Simulation summary

We ran r²SCAN on LaSc3Se6 (space group P21/m) and found that its incompressibility K is 65.6 GPa.
We ran r²SCAN on La4RhIn3 (space group P4/mmm) and found that its incompressibility K is 51.7 GPa.
We ran r²SCAN on Cd2GeSiP4 (space group I-4) and found that its incompressibility K is 78.3 GPa.
We ran r²SCAN on Ba2CaZn (space group P4/mmm) and found that its incompressibility K is 15.8 GPa.
We ran r²SCAN on CuInHfS3 (space group P21/m) and found that its incompressibility K is 37.9 GPa.
We ran r²SCAN on PbBiVO5 (space group C2/m) and found that its incompressibility K is 60.2 GPa.
When Zr4AuSnC2 (space group P-6m2) is calculated with r²SCAN, the incompressibility K is 142 GPa.
We ran r²SCAN on HfCo4In (space group F-43m) and found that its incompressibility K is 137 GPa.
When millerite (NiS) is calculated with r²SCAN, the incompressibility K is 73.7 GPa. As measured, NiS (R3m) has a bulk modulus of 111 GPa (single crystal, single-crystal X-ray diffraction to 34.7 GPa).
We ran r²SCAN on LaTaON2 (space group P21/c) and found that its incompressibility K is 210 GPa.
We ran r²SCAN on CaTaO2N (space group Pmc21) and found that its incompressibility K is 168 GPa.
When La2Ti3O9 (space group P-1) is calculated with r²SCAN, the incompressibility K is 127 GPa.
When SrTi4(AsO4)6 (space group R-3) is calculated with r²SCAN, the incompressibility K is 56.6 GPa.
When Cd2Ru(CN)6 (space group P-31m) is calculated with r²SCAN, the incompressibility K is 64.0 GPa.
We ran r²SCAN on Co2Ta11Se8 (space group Pnnm) and found that its incompressibility K is 85.4 GPa.
When CsLuW2O8 (space group P2/c) is calculated with r²SCAN, the incompressibility K is 36.1 GPa.